Computed values

* orthorhombic Ba2SiO4 (Pnma), Cr substituting for Si, 1 in 4: MN15 theoretical widest gap in the density of states around EF 5.256 eV, theoretical energy gap between occupied and unoccupied states 5.256 eV, total spin moment per cell 2 μB, maximum local spin moment 1.898 μB
* InPtMg, (110) film, approximately 11 Å thick, with Ga on the outermost In sites: r2SCAN electron work function 3.9 eV
* Mg6IrZn (I4/mmm), Cu substituting for Zn, 1 in 9: optB86b-vdW average DOS within approximately ±0.4 eV of the Fermi level 0.320 states/eV per atom
* Mo2Ti2C3 (No. 166), neutral Mo vacancy (V_Mo), 28 atoms per supercell, pure elements as reference: AM05 (remark: doubtful: it includes the strain energy of another functional's geometry) E_f 4.6 eV
* Ga2AuRh2MnTi2 (No. 115): PBEsol average DOS within approximately ±0.4 eV of the Fermi level 0.501 states/eV per atom
* Na5HCl4 (C2/m): r2SCAN cell volume per atom 21 Å3/atom
* ScNbSi (I4/mmm): HISS average DOS within approximately ±0.2 eV of the Fermi level 0.653 states/eV per atom
* Sc3PtC (Imma), neutral Sc vacancy (13-fold site), 30-atom cell: BEEF-vdW (remark: doubtful: a label or description may not fit the structure that was computed) average DOS within approximately ±0.4 eV of the Fermi level 0.786 states/eV per atom
* IrNb, (101) film, approximately 9 Å thick, with V on the outermost Nb sites: HSE06 (remark: doubtful) electron work function 4.4 eV
* BaLaS2F (P4/nmm), (100) surface, 8.3 Å film: PBEsol ionization potential 5.1 eV
* Al4Cu3Mn (No. 123): r2SCAN formation energy per atom -0.2 eV per atom
* Ge3Si (No. 11), (110) surface, 10.1-Å-thick slab passivated with hydrogen: PBEsol conduction band minimum below the vacuum level 3.4 eV
* Ti3Hf2Si4 (No. 14), vanadium-for-Hf substitution, 1/8 substitution: r2SCAN cell parameter a 6.756 Å, unit cell dimension b 6.747 Å, lattice parameter c 6.566 Å, mean dopant-site bond length (CN = 7) 2.742 Å, change in average atomic volume -1.159 %
* Co3RuNb2 (No. 194), (10-10) surface, thickness t = 8.2 Å: HSE06 theoretical electronic band gap 0.0 eV
* Au3Yb (No. 59): PBEsol cell volume per atom 19 Å3/atom [observed: volume 18.70 Å³/atom (diffraction)]
* In2BaAs2 (No. 10), Se-for-As substitution (Se_As) (site 2 of 4), 1/16 substitution: PBEsol (remark: doubtful) substitution energy -0.4 eV